Calculated properties

- Al6Si5 (R-3c), -0.8% biaxial strain in the (0001) plane: MACE-MPA-0 (machine-learned potential) min. optical phonon freq. at Γ (imag. as negative) 62.90 cm-1
- Rb₂SeBr₄ (I4/mmm, no. 139): PBEsol Hill-averaged shear modulus GH 6.00 GPa, Young's modulus (Voigt–Reuss–Hill average) 15.02 GPa, elastic stiffness constant C11 19.44 GPa, elastic stiffness constant C12 5.30 GPa, elastic stiffness constant C13 6.06 GPa
- Al₂InP₂Sb (Cm, no. 8): r2SCAN (remark: without LO-TO splitting) highest-frequency Γ mode without LO–TO splitting 435 cm-1
- Sc₄AsSe₃ (Cmmm, no. 65), (001) biaxial strain, ε = +3%: r2SCAN volume per atom 21.3 Å3/atom
- MgZr3N (Pmmm), at 4 GPa: HSE06 (remark: without LO-TO splitting) highest-frequency Γ mode without LO–TO splitting 609 cm-1
- CdHgZn2S4 (Cm): HSE06 calculated band gap Eg 2.00 eV
- Ti₆O (P-31m, no. 162), (11-20) biaxial strain, ε = -1%: HSE06 (remark: without LO-TO splitting) highest-frequency Γ mode without LO–TO splitting 525 cm-1
- CoAuSn4 (P4/mmm): MACE-MPA-0 (machine-learned potential) Hill-averaged shear modulus GH 22.19 GPa, Young's modulus (Voigt–Reuss–Hill average) 60.78 GPa, elastic stiffness constant C11 107.7 GPa, elastic stiffness constant C12 63.00 GPa, elastic stiffness constant C13 56.96 GPa, elastic stiffness constant C33 131.7 GPa
- FeSb2 (I4/mcm): HSEsol volume per atom 20.3 Å3/atom; vs lab value: FeSb2 (Pnnm): volume 20.32 Å³/atom (diffraction)
- Au₂KPSe₄ (I222, no. 23): evGW0@r²SCAN calculated lowest direct band-gap energy E_dir 2.671 eV
- tetrabromosilane (I-42m, no. 121), under an applied pressure of 4 GPa: rVV10 calculated band gap Eg 3.21 eV
- Pd₂PtSc (P4/mmm, no. 123), under an applied pressure of 15 GPa: PBEsol (remark: without LO-TO splitting) highest-frequency Γ mode without LO–TO splitting 260 cm-1
- NbMo (Fd-3m): HSE03 density of states within about 0.2 eV of the Fermi energy 0.607 states/eV per atom, average band velocity magnitude at EF 8.177 10⁵ m/s, Hill-averaged shear modulus GH 63.45 GPa, Young's modulus (Voigt–Reuss–Hill average) 174.6 GPa, elastic stiffness constant C11 395.6 GPa, elastic stiffness constant C12 155.0 GPa
- Zn₃PtBa (I4mm, no. 107): PET-OMAD-S (machine-learned potential) (remark: without LO-TO splitting) highest-frequency Γ mode without LO–TO splitting 164 cm-1
- RhNaS₂ (R-3m, no. 166): r2SCAN lattice thermal conductivity (κxx + κyy + κzz)/3 at 300 K 9.962 W m⁻¹ K⁻¹, lattice contribution to the thermal conductivity normal to the c axis at 300 K 13.43 W m⁻¹ K⁻¹, c-axis lattice thermal conductivity at 300 K 3.021 W m⁻¹ K⁻¹, average lattice thermal conductivity of the isotopically pure crystal at 300 K 9.984 W m⁻¹ K⁻¹
- CuAu-I-type MnPt, +2.25% biaxial strain parallel to (110), zero out-of-plane strain: optB88-vdW density of states within about 0.4 eV of the Fermi energy 0.561 states/eV per atom, largest atomic spin magnetic moment 3.644 μ_B, E(ε) − E(0) 16.93 meV per atom, mean in-plane stress (negative in compression) 7.847 GPa; vs lab value: unstrained MnPt (P4/mmm): ordered moment 4.3 μB (for Mn, atomically ordered)
- CaMg2NP (P4/mmm): PBEsol min. optical phonon freq. at Γ (imag. as negative) -128.5 cm-1
- GeSi₆C₇ (I-4m2, no. 119): PBEsol (remark: doubtful) electron effective mass 0.32 mₑ
- Lu₃H₃I₂ClBr₃ (Cm, no. 8): PET-OMat-S+D3(BJ) (machine-learned potential) volume per atom 21.8 Å3/atom
- W₃Ta (Immm, no. 71), (001) biaxial strain, ε = +1%: PBEsol min. optical phonon freq. at Γ (imag. as negative) 150.9 cm-1
- Ru2GeSi (Fm-3m): MACE-MPA-0 (machine-learned potential) min. optical phonon freq. at Γ (imag. as negative) 187.5 cm-1
- anti-CdI2-type tungsten semicarbide: PET-MAD-S 1.6 (machine-learned potential) (remark: without LO-TO splitting) highest-frequency Γ mode without LO–TO splitting 615 cm-1
- Ge₄S₂SeTe (Cm, no. 8): M11 calculated band gap Eg 4.63 eV
- Rh (R-3m): LDA density of states within about 0.2 eV of the Fermi energy 1.450 states/eV per atom, average band velocity magnitude at EF 4.172 10⁵ m/s